DFT results

Calculations on PbZnCa [P63mc] (at 0.5 GPa) with PBEsol+D3(BJ) yield an atomic volume of 23 Å3/atom.
With HSE06 hybrid DFT, we obtain for stannite CuZn2GaSe4 [I-42m] an E_form of -0.8 eV per atom.
With r2SCAN meta-GGA, we obtain for InGeAlTe3 [P3m1] an atomic volume of 28 Å3/atom.
With DFT-LDA, we obtain for TiCu4Te4 [I-42m] (remark: doubtful) a hole eff. mass (directional harmonic avg.) of 0.837 m0.
Calculations on Al6WNbHf4 [C2/m] with DFT (PBEsol) yield a lowest zone-center optical phonon frequency (negative if imaginary) of -38.34 cm⁻¹.
Calculations on Sc2Ir3Zn [P-3m1] with r2SCAN+SOC yield an electronic density of states near the Fermi level (within about 0.2 eV) of 0.300 states/eV per atom.
With TPSS, we obtain for Ca2PI [P-3m1] a theoretical E_g of 1.4 eV.
With PET-OMAD-S (machine-learned potential), we obtain for CdBeGe2P4 [I-4] an atomic volume of 20 Å3/atom.
Calculations on Ga3Ir4Ge [P4/mmm] (lattice parameters set to Co4Ga3Ge values) with SevenNet-l3i5 (machine-learned potential) (remark: without LO-TO splitting) yield a highest-frequency Γ mode without LO–TO splitting of 277 cm⁻¹.
Experiment gives InN (P63mc) a volume of 15.39 Å³/atom (diffraction). Calculations on zinc-blende InN with PET-OMAD-S+D3(BJ) (machine-learned potential) yield an atomic volume of 15 Å3/atom.
With HSE03, we obtain for Sn4AgCo [P4/mmm] (remark: without LO-TO splitting) a highest-frequency Γ mode without LO–TO splitting of 177 cm⁻¹.
With GAM, we obtain for InRu2Y3 [P4/mmm] an electronic density of states near the Fermi level (within about 0.2 eV) of 0.547 states/eV per atom.
With vdW-DF-C09, we obtain for K2Cs2OBr2 [I4/mmm] an E_form of -2.0 eV per atom.
Calculations on SnPtSc [P63mc] with r2SCAN meta-GGA yield an E_form of -1.0 eV per atom.
Calculations on Ca4AsSeSCl [I-4m2] (uniaxial strain ε = -0.5% along [100]) with r2SCAN meta-GGA yield a lowest zone-center optical phonon frequency (negative if imaginary) of 94.22 cm⁻¹, an average high-frequency dielectric constant of 5.260 and a directionally averaged long-wavelength refractive index of 2.294.
Calculations on Y2O2ClI [P4mm] with r2SCAN meta-GGA (remark: doubtful) yield a m_e* of 2.06 m0.